Computed values

Formula, Space group, Case, Method, Theoretical band-gap energy [eV], experimental value
IrSn4 (1 0 0) surface, "P4/nbm, No. 125", 9.5 Å film, HSEsol, 0.00, "bulk IrSn4 (I41/acd): band gap 0 eV (a metal, no gap)"
Cu2Al2S3Te, "C2, No. 5", -, LDA, 1.19, -
Co2ZnSn4 (10-11) surface, "R-3m, No. 166", 10.8 Å film, HISS, 0.00, -
Pd7SnP2 (1 1 0) surface, "Fmmm, No. 69", 5.9 Å film, HSE06, 0.00, -